Calculated properties

1. Nb6NiBi2 (P-62m): HISS density of electronic states g(E) within roughly 0.2 eV on either side of the Fermi level 0.515 states/eV per atom
2. Pb2CoPO6 (#225): LDA density of electronic states g(E) within roughly 0.2 eV on either side of the Fermi level 0.427 states/eV per atom, spin polarisation of the electronic states near the Fermi level -92.01 %, largest on-site spin moment 2.721 Bohr magnetons
3. IrNi8 (I4/mmm): HSE06 density of electronic states g(E) within roughly 0.2 eV on either side of the Fermi level 0.204 states/eV per atom, spin polarisation of the electronic states near the Fermi level -2.34 %, largest on-site spin moment 1.110 Bohr magnetons
4. TaSiC2 (#25): PBEsol density of electronic states g(E) within roughly 0.2 eV on either side of the Fermi level 0.337 states/eV per atom, mean magnitude of the group velocity on the Fermi surface 3.930 10⁵ m/s
5. WRu8 (#139), shear strain of +1.5% between the [001] and [110] directions: HSE12s density of electronic states g(E) within roughly 0.2 eV on either side of the Fermi level 0.879 states/eV per atom
6. WAl8 (#139), +2% (001) biaxial strain: r2SCAN density of electronic states g(E) within roughly 0.2 eV on either side of the Fermi level 0.447 states/eV per atom, E(ε) − E(0) 6.460 meV atom⁻¹, avg. in-plane stress (+ = tension) 2.916 GPa
7. Ca6Pt2Au (#162): LDA density of electronic states g(E) within roughly 0.2 eV on either side of the Fermi level 0.565 states/eV per atom
8. PrVOSe2 (#12): PBEsol density of electronic states g(E) within roughly 0.2 eV on either side of the Fermi level 1.771 states/eV per atom, spin polarisation of the electronic states near the Fermi level 98.17 %, largest on-site spin moment 1.897 Bohr magnetons
9. Ti5Ni3 (P4/mmm), -1.2% biaxial strain in the (001) plane: PBEsol density of electronic states g(E) within roughly 0.2 eV on either side of the Fermi level 1.077 states/eV per atom, E(ε) − E(0) 1.710 meV atom⁻¹, avg. in-plane stress (+ = tension) -1.429 GPa
10. HfWVTe6 (#156): rev-vdW-DF2 density of electronic states g(E) within roughly 0.2 eV on either side of the Fermi level 0.529 states/eV per atom, spin polarisation of the electronic states near the Fermi level 38.59 %, largest on-site spin moment 1.322 Bohr magnetons
11. Zr3Pt2Si4 (C2/m): TASK density of electronic states g(E) within roughly 0.2 eV on either side of the Fermi level 0.251 states/eV per atom
12. Hf3ZnO (#63): PBEsol density of electronic states g(E) within roughly 0.2 eV on either side of the Fermi level 0.595 states/eV per atom
13. MnFe5CoNi (#71), under biaxial strain of +3% in the (001) plane, other dimensions fixed: r2SCAN density of electronic states g(E) within roughly 0.2 eV on either side of the Fermi level 0.586 states/eV per atom, spin polarisation of the electronic states near the Fermi level -44.37 %, largest on-site spin moment 2.964 Bohr magnetons
14. ordered Mg0.25Hg0.5Zn0.25Te (#160): r2SCAN density of electronic states g(E) within roughly 0.2 eV on either side of the Fermi level 0.451 states/eV per atom
15. Cu3CS4 (#121), +0.5% uniaxial deformation along [001]: r2SCAN-L (remark: doubtful: the average over energy may be far from the value at the Fermi level itself, and can even change the other way) density of electronic states g(E) within roughly 0.2 eV on either side of the Fermi level 0.650 states/eV per atom
16. MgZrCo2 (#225): HSE06 density of electronic states g(E) within roughly 0.2 eV on either side of the Fermi level 0.080 states/eV per atom
17. KPdF6 (#166): BLYP density of electronic states g(E) within roughly 0.2 eV on either side of the Fermi level 1.112 states/eV per atom
18. CsCl-type cobalt monosilicide, under uniaxial strain of +1.6% in the [001] direction, other dimensions fixed: WC density of electronic states g(E) within roughly 0.2 eV on either side of the Fermi level 0.865 states/eV per atom, mean magnitude of the group velocity on the Fermi surface 2.565 10⁵ m/s, spin polarisation of the electronic states near the Fermi level -55.53 %, largest on-site spin moment 0.518 Bohr magnetons
19. MoReS4, ultrathin sheet, both in-plane lattice constants changed by +3%: r2SCAN density of electronic states g(E) within roughly 0.2 eV on either side of the Fermi level 0.374 states/eV per atom, E(ε) − E(0) 9.977 meV atom⁻¹, average in-plane stress σ2D (+ tensile, − compressive) 2.598 N/m
20. Cu4Ge (#125): HSEsol (remark: doubtful) density of electronic states g(E) within roughly 0.2 eV on either side of the Fermi level 0.193 states/eV per atom
21. Pd6Cd (#148), constrained to the Pd6In lattice: r2SCAN+D3(BJ) density of electronic states g(E) within roughly 0.2 eV on either side of the Fermi level 1.006 states/eV per atom
22. θ-tantalum nitride, shear strain of +2.25% between the [1-100] and [11-20] directions: r2SCAN density of electronic states g(E) within roughly 0.2 eV on either side of the Fermi level 0.022 states/eV per atom, E(ε) − E(0) 3.977 meV atom⁻¹, shear stress τ 5.391 GPa
23. Mo3Rh (Pm-3n), +1.5% biaxial strain in the (110) plane, other dimensions held: BEEF-vdW density of electronic states g(E) within roughly 0.2 eV on either side of the Fermi level 1.416 states/eV per atom, E(ε) − E(0) 11.12 meV atom⁻¹, avg. in-plane stress (+ = tension) 7.804 GPa
24. D03 Mn3Ga, at 3 GPa: LDA density of electronic states g(E) within roughly 0.2 eV on either side of the Fermi level 1.182 states/eV per atom, mean magnitude of the group velocity on the Fermi surface 1.681 10⁵ m/s, spin polarisation of the electronic states near the Fermi level 78.99 %, largest on-site spin moment 1.885 Bohr magnetons [measured: Mn3Ga (I4/mmm) at ambient pressure: ordered moment 3 μB (powder, for Mn, neutron diffraction)]